DFT results

Compound	Symmetry	System	Functional	Result	measured
Al4Sb3P	I-42m	-	r²SCAN+rVV10	G 36 GPa; Young's modulus E 91 GPa	-
NaLiTe	Pnma	-	PBE0	ΔE$_{f}$ -1.15 eV per atom	-
MgCd$_{3}$Se$_{4}$	#215	temperature: 600, bands: hse06, carriers: holes, doping: 19	r²SCAN's bands fitted to HSE06's (without spin-orbit coupling)	input band gap at the HSE06 level 2.04 eV	-
Mn5Fe2	C2/c	-	r2SCAN	crystallographic density D$_{x}$ 6.88 g cm⁻³; energy above the lowest-energy combination of other phases 81 meV per atom; cohesive energy (E$_{coh}$) 3.56 eV per atom; electronic DOS g(E$_{F}$) 0.54 per eV per atom	-
Ni$_{6}$ZnSn	#225	-	r²SCAN, from the optical spectrum	intraband plasma energy ħω_p 3.74 eV	-
TiGe$_{2}$	#63	-	r2SCAN	cell volume per atom 16.1 Å³/atom	TiGe2 (Fddd): volume 15.97 Å³/atom (diffraction)
wurtzite MgSe	#186	temperature: 300, grain: 1	r2SCAN	r2SCAN-BTE phonon thermal conductivity at 300 K, maximised over all directions 27.44 W/m-K; mean κ$_{lat}$ at 300 K with no phonon–isotope scattering (r2SCAN phonon BTE) 27.38 W/m-K; four-phonon scattering fraction for heat-carrying modes at 300 K from the Boltzmann transport equation with r2SCAN 18.5 %; phonon MFP at 50% of cumulative κ$_{L}$ at 300 K from the Boltzmann transport equation with r2SCAN 87.0 nm; phononic thermal conductivity κ$_{ph}$ parallel to the crystallographic a axis at 300 K from the BTE at the r2SCAN level 23.52 W/m-K; b-axis κ$_{l}$ at T = 300 K obtained by solving the BTE with the r²SCAN functional 23.52 W/m-K	-
Ca$_{3}$SiO$_{5}$	#186	-	r2SCAN	G 56 GPa; Young's modulus E 142 GPa	Ca3SiO5 (phase not stated): Young's modulus 135 GPa
cubic Hf$_{3}$N$_{4}$	#220	-	HSE06	minimum vertical separation between the two lowest conduction bands near the CBM (HSE06, up to 5 eV) 0.00 eV	-
Ti$_{2}$VC$_{3}$	#164	-	r2SCAN	cell volume per atom 9.7 Å³/atom	-
Ca4Se3	R-3m	-	r2SCAN	cell volume per atom 29.0 Å³/atom	-
Li$_{2}$MgCl$_{4}$	#74	-	HSE06	cell volume per atom 20.3 Å³/atom	-
LiSc$_{2}$Ir	#225	-	G0W0 from r²SCAN	τ$_{e}$ at 2 eV (G₀W₀) 5.4 fs; hot-electron inelastic mean free path at 2 eV calculated with G0W0 1.1 nm; hot-electron inelastic mean free path at 5 eV calculated with G0W0 0.4 nm; inelastic lifetime τ of 2 eV holes in the G0W0 approximation 4.8 fs; G0W0 hole inelastic mean free path at 2 eV 1.5 nm	-
CoPtSn$_{4}$	#123	-	r2SCAN	cell volume per atom 20.9 Å³/atom	-
stishovite (SiO$_{2}$)	#136	-	r2SCAN	phononic thermal conductivity κ$_{ph}$ parallel to the crystallographic a axis at 300 K from the BTE at the r2SCAN level 66.15 W/m-K; b-axis κ$_{l}$ at T = 300 K obtained by solving the BTE with the r²SCAN functional 66.15 W/m-K; κ$_{L}$ along c at 300 K (r2SCAN-BTE) 119.61 W/m-K; phonon MFP at 50% of cumulative κ$_{L}$ at 300 K from the Boltzmann transport equation with r2SCAN 49.3 nm; mean κ$_{lat}$ at 300 K with no phonon–isotope scattering (r2SCAN phonon BTE) 85.81 W/m-K; four-phonon scattering fraction for heat-carrying modes at 300 K from the Boltzmann transport equation with r2SCAN 2.0 %	thermal conductivity 80 W/(m K) (single crystal, 295 K, time-domain thermoreflectance)
LiSc$_{3}$Ru$_{2}$	#164	-	r2SCAN	G 42 GPa; Young's modulus E 112 GPa	-
quartz-type GaAsO$_{4}$	-	-	HSE06	theoretical band gap 5.37 eV	-
Fe3Zn4	P63/m	-	phonons alone in PBEsol, with the spins held in order, at 300 K	electronic mean free path ℓ (300 K, phonon scattering only) 17.4 nm; phonon-limited electrical resistivity at 300 K 13.19 μΩ cm	-
mcbirneyite (Cu$_{3}$V$_{2}$O$_{8}$)	-	-	r²SCAN+U	theoretical band gap 1.83 eV	band gap 2.18 eV (powder, diffuse reflectance)
PbSnTeSe	R3m	-	HSE06+D3	theoretical band gap 0.34 eV	-
Ga$_{2}$SnTe	#122	-	r2SCAN	r2SCAN-BTE phonon thermal conductivity at 300 K, maximised over all directions 9.19 W/m-K	-
CdMnAl$_{4}$S$_{8}$	#81	-	r²SCAN+rVV10	magnetic moment 0.00 μ_B/atom	-
PaPb$_{3}$ (111) surface	#221	-	r2SCAN	surface energy γ 0.61 J m-2	-
LiGe$_{3}$SbTe$_{5}$	#160	-	HSE06	theoretical band gap 1.07 eV	-